Calculated properties

rhombohedral BiFeO3 | PBE | cell parameter a: 5.629 Å | c: 14.03 Å | volumetric mass density: 8.096 g/cm^3 | mean NN distance: 2.033 Å | minimum first-shell coordination distance d_min of O: 1.967 Å | longest O bond length in the first coordination shell: 2.496 Å [experiment: a = 5.571, c = 13.868 Å (rhombohedrally distorted perovskite, single crystal, 300 K, hexagonal setting, single-crystal X-ray diffraction), density = 8.37 g/cm³]
B2NP (R3m, No. 160) | MS2 | hole effective mass (harmonic mean over directions): 0.329 m0
RuCoCuAl intermetallic (F-43m, No. 216) | PBE | cell volume per atom: 12.6 A^3/atom
zinc tin oxide (ZnSn3O4) (I4mm, No. 107), ε_[001] = +2%, uniaxial | PBE+U+D3(BJ)-ATM | hole effective mass (harmonic mean over directions): 1.155 m0 | E_strain: 0.644 meV/atom | applied uniaxial stress (σ > 0 for tension): 0.570 GPa
Al2Pd3 (Fmmm) | PET-OMAD-S (machine-learned potential) | E_f: -0.85 eV atom⁻¹
lead niobium tin oxide (Pb2NbSnO6) (P4mm, No. 99) | r2SCAN | electronic DOS in a window of about ±0.2 eV centered on the Fermi energy: 0.142 states/eV per atom
lanthanum ruthenium silicide (LaRu3Si2) (P6/mmm, No. 191), +1% equibiaxial strain in (10-10) | PBEsol | cell volume per atom: 16.5 A^3/atom [experiment: unstrained LaRu3Si2 (P63/m): volume = 16.55 Å³/atom (diffraction)]
hexagonal Y2O3 (P-3m1, No. 164), +1% equibiaxial strain in (10-10) | LDA | cell volume per atom: 13.0 A^3/atom [experiment: unstrained Y2O3 (Ia-3): volume = 14.81 Å³/atom (diffraction)]
sodium sulfide (NaS) (Pm-3m, No. 221) | PET-OMat-S (machine-learned potential) | E_f: -0.46 eV atom⁻¹ [experiment: Na2S2 (P-62m): formation enthalpy = -94.9 kcal/mol (298 K)]
Ga2ScN3 (P63mc), +1.6% uniaxial strain along [11-20] | CHGNet 0.3.0+D3(BJ) (machine-learned potential) | cell volume per atom: 12.4 A^3/atom
BAlAsSb (Pmm2, No. 25) | MACE-MPA-0 (machine-learned potential) | lowest optical-branch frequency at the BZ center (negative for an imaginary mode): 85.16 1/cm
hexagonal-diamond Ge (P63/mmc, No. 194), external pressure of 4.5 GPa | r2SCAN (remark: without LO-TO splitting) | ω_max(Γ): 316 1/cm [experiment: Ge (4-layer polytype, P63/mmc) at ambient pressure: highest zone-centre phonon = 299 cm⁻¹ (powder, Raman)]